Computed values

HISS predicts that CoNi4Cu4In3 (P3m1) (at 3 GPa) has a net magnetic moment μ of 0.24 μB/atom.
DFT (r2SCAN) gives cubic BiMnO$_{3}$ (Pm$\bar{3}$m) a net magnetic moment μ of 0.77 μB/atom. As measured, BiMnO3 (monoclinic distorted perovskite, C2/c) has a saturation moment per atom of 0.784 μB (magnetization).
DFT (LDA) predicts that tetragonal Al$_{2}$Co$_{3}$Cu (P4/mmm) (on the lattice of TiCo3Al2) has a net magnetic moment μ of 0.16 μB/atom.
DFT (r2SCAN) predicts that monoclinic Mn$_{2}$SrBa$_{3}$O$_{6}$ (C2) (on the lattice of Ba3SrCu2O6) has a net magnetic moment μ of 0.60 μB/atom.
MVS gives FeCo2Ga3 (P4/mmm) (+3% biaxial strain in the (001) plane) (remark: doubtful: the cells may be in different spin or electronic states, so their differences needn't come from the stated change) a net magnetic moment μ of 0.49 μB/atom.
BLYP predicts that MgFeSn (P4/nmm) (spins parallel) has a net magnetic moment μ of 0.79 μB/atom.
DFT (r2SCAN) gives cubic GaNiPtRh (F$\bar{4}$3m) (+2.25% biaxial strain in the (110) plane, other dimensions held) a net magnetic moment μ of 0.32 μB/atom.
DFT (r2SCAN) gives rhombohedral NiV$_{3}$S$_{6}$ (R$\bar{3}$) a net magnetic moment μ of 0.68 μB/atom.
r2SCAN+rVV10 gives tetragonal MnCdGe (P4/nmm) a net magnetic moment μ of 0.00 μB/atom.
DFT (r2SCAN) predicts that MnRu4Pb3 (I4/mmm) (+0.8% biaxial strain in the (001) plane) has a net magnetic moment μ of 0.00 μB/atom.
PBE+U predicts that rhombohedral MnPbO$_{2}$ (R$\bar{3}$m) has a net magnetic moment μ of 0.00 μB/atom.
mBEEF predicts that NpOI (P4/nmm) has a net magnetic moment μ of 1.33 μB/atom.
vdW-DF predicts that tetragonal Ga$_{2}$CuIr$_{2}$CrTi$_{2}$ (P$\bar{4}$m2) (+1.5% uniaxial strain along [100]) has a net magnetic moment μ of 0.16 μB/atom.
hybrid DFT (HSE06) predicts that Mn4PAs3 (Pm) (+1.2% uniaxial strain along [001]) has a net magnetic moment μ of 1.43 μB/atom.
DFT (PBEsol) gives Fe5Ni4Si3 (Imm2) a net magnetic moment μ of 1.01 μB/atom.
r2SCAN+SOC gives cubic MnUBa$_{2}$S$_{6}$ (Fm$\bar{3}$m) a net magnetic moment μ of 0.49 μB/atom.
PBE+U gives monoclinic Mn$_{2}$NiRb$_{4}$O$_{6}$ (C2/m) a net magnetic moment μ of 0.00 μB/atom.
DFT (r2SCAN) gives hexagonal Ni$_{5}$Ir (P$\bar{6}$2m) a net magnetic moment μ of 0.77 μB/atom.
DFT (r2SCAN) gives cubic GaMo$_{4}$Te$_{4}$Se$_{4}$ (F$\bar{4}$3m) (+1.5% biaxial strain in the (001) plane, other dimensions held) a net magnetic moment μ of 0.08 μB/atom.
r2SCAN0 predicts that Ba2NiGe2O7 (P-421m) has a net magnetic moment μ of 0.17 μB/atom.
DFT (PBEsol) gives orthorhombic Pt$_{2}$FeCr (Pmm2) (remark: not the ground state; doubtful) a net magnetic moment μ of 0.53 μB/atom.
SCAN+rVV10 gives rhombohedral FeCl$_{2}$F$_{6}$ (R$\bar{3}$) (at 1.5 GPa) a net magnetic moment μ of 0.22 μB/atom.
DFT (PBEsol) predicts that trigonal NiMo$_{4}$Cr (P3m1) (on the lattice of WMo4Ni) has a net magnetic moment μ of 0.13 μB/atom.
DFT (r2SCAN) predicts that monoclinic Al$_{2}$Ru$_{2}$Ce$_{2}$C (C2/m) (-1% uniaxial strain along [100]) (remark: doubtful: the cells may be in different spin or electronic states, so their differences needn't come from the stated change) has a net magnetic moment μ of 0.23 μB/atom.
DFT (r2SCAN) predicts that VTe (Cmcm) (+1.2% uniaxial strain along [100]) has a net magnetic moment μ of 0.00 μB/atom.
TM gives orthorhombic GaMnAg$_{2}$Se$_{4}$ (Aem2) a net magnetic moment μ of 0.52 μB/atom.
TASK predicts that KMnBiCl6 (P312) has a net magnetic moment μ of 0.56 μB/atom.
DFT (r2SCAN) predicts that CoPt7 (I4/mmm) (+1.6% biaxial strain in the (001) plane) has a net magnetic moment μ of 0.48 μB/atom.
rVV10 gives trigonal MoNb$_{2}$Se$_{4}$Te$_{2}$ (P3m1) a net magnetic moment μ of 0.11 μB/atom.
DFT (r2SCAN) gives tetragonal IrCrHf$_{2}$ (P4/mmm) a net magnetic moment μ of 0.25 μB/atom.
PBEsol+SOC gives hexagonal PtCo$_{6}$Ir (P$\bar{6}$m2) a net magnetic moment μ of 1.30 μB/atom.
PBEsol+SOC predicts that tetragonal Ni$_{2}$PdPtMn$_{2}$ (P4/mmm) (at 2 GPa) has a net magnetic moment μ of 1.49 μB/atom.